Computed values

orthorhombic Co5 Ga1 (space group Cmmm) by MACE-MPA-0 (machine-learned potential) (remark: without LO-TO splitting) => ω_max(Γ) 233 cm^-1
trigonal Ge2 S2 Se1 Sn1 (space group P3m1) by DFT-PBEsol => K0 49 GPa
triclinic Ge7 O16 Si1 (space group P1) by PBEsol+D3(BJ) (remark: doubtful: it includes the strain energy of another functional's geometry) => mixing energy relative to SiO₂ and GeO₂ in the C2/c structure 4.858 meV/atom
monoclinic Bi1 Li3 S1 Se3 (space group Cm) by DFT-r2SCAN => calculated minimum direct band gap 0.986 eV
monoclinic As1 S2 (space group C2/m) by AFQMC => E_coh per atom 3.052 eV per atom
tetragonal Cu1 Sb3 Zr2 (space group P4̄m2) by DFT-r2SCAN => volume per atom 22.2 Å³ per atom [measured: volume 22.51 Å³/atom (diffraction)]
orthorhombic vanadium(III) oxybromide (space group Pmmn) by r²SCAN+D3(BJ) (remark: doubtful: two programs disagree under rVV10) => maximum local spin moment 1.645 μ_B
triclinic Ag1 F12 Ta2 (space group P1̄) by DFT (LDA) (remark: doubtful: it includes the strain energy of another functional's geometry) => ΔEf -2.96 eV per atom
MnP-type NiSi (space group Pnma) by AM05 => average DOS within approximately ±0.2 eV of the Fermi level 0.263 states/eV per atom
hexagonal Ga1 S1 Se1 Tl1 (space group P6₃mc) by DFT (LDA) => volume per atom 24.4 Å³ per atom
trigonal Se1 Sn1 Te1 (space group P3̄m1), biaxially strained by +3% in the (0001) plane, cell otherwise fixed by v2-sregTM (remark: doubtful) => average DOS within approximately ±0.2 eV of the Fermi level 0.658 states/eV per atom
tetragonal Ge3 Se1 Sn1 Te3 (space group P4/mmm) by DFT-PBEsol => volume per atom 26.3 Å³ per atom
cubic Al1 Ga1 Ir2 (space group Fm3̄m), lattice parameters set to Ir₂ZnGa values by HSEsol => average DOS within approximately ±0.2 eV of the Fermi level 0.172 states/eV per atom, mean Fermi velocity ⟨vF⟩ 5.953 10⁵ m/s
Cd2Zn2SeTe3 (space group P-4m2) by DFT (LDA) (remark: without LO-TO splitting) => ω_max(Γ) 199 cm^-1
trigonal Hf1 S2 Se4 Zr2 (space group P3m1) by rVV10 => directional harmonic mean hole mass ⟨1/mh*⟩⁻¹ 0.268 m0, shear modulus (VRH average) 23.23 GPa, Young's modulus E in the Hill approximation 57.62 GPa, C11 116.8 GPa, C12 25.37 GPa
BaZnGe (space group P-6m2) by PET-OMat-S (machine-learned potential) => ΔEf -0.48 eV per atom